DFT results

compound, symmetry, system, functional, result, experiment
Ti9Cd3CN2, "P-3m1, trigonal", -, HSE06, "near-Fermi-level density of states (DOS, window half-width ≈ 0.4 eV) 0.519 states/eV per atom", -
L12 FePd3, -, ferromagnetic order, HSE06, "near-Fermi-level density of states (DOS, window half-width ≈ 0.4 eV) 0.375 states/eV per atom; spin polarization around the Fermi energy -38.82 %; maximum atom-resolved spin moment 3.750 μ_B", "FePd3 (ordered AuCu3 type, Pm-3m): ordered moment 2.73 μB (for Fe)"
VMo2TaSe8, P3m1, +1.5% uniaxial strain along [11-20], mBEEF, "near-Fermi-level density of states (DOS, window half-width ≈ 0.4 eV) 0.175 states/eV per atom; spin polarization around the Fermi energy 6.10 %; maximum atom-resolved spin moment 1.337 μ_B", -
Np2Se5, "P42/nmc, tetragonal", -, r2SCAN, "near-Fermi-level density of states (DOS, window half-width ≈ 0.4 eV) 0.628 states/eV per atom; spin polarization around the Fermi energy 79.10 %", -
MnFe3Ni8, "Fmmm, orthorhombic", shear strain of +3% between the [001] and [010] directions, HSE06, "near-Fermi-level density of states (DOS, window half-width ≈ 0.4 eV) 0.262 states/eV per atom; spin polarization around the Fermi energy -18.23 %; maximum atom-resolved spin moment 3.824 μ_B", -
MnRhAsO, Pmmn, spins up-down-up-down, WC, "near-Fermi-level density of states (DOS, window half-width ≈ 0.4 eV) 0.320 states/eV per atom; maximum atom-resolved spin moment 3.739 μ_B; ΔE vs. the calculation with initially parallel spins -125.7 meV per Mn atom", -
Mn2ZnGa, "I4/mmm, tetragonal", -, r2SCAN, "near-Fermi-level density of states (DOS, window half-width ≈ 0.4 eV) 0.685 states/eV per atom; maximum atom-resolved spin moment 3.047 μ_B", -
VCo3, "P63/mmc, hexagonal", "biaxially strained by +3% in the (0001) plane, cell otherwise fixed", HSE06, "near-Fermi-level density of states (DOS, window half-width ≈ 0.4 eV) 0.361 states/eV per atom", -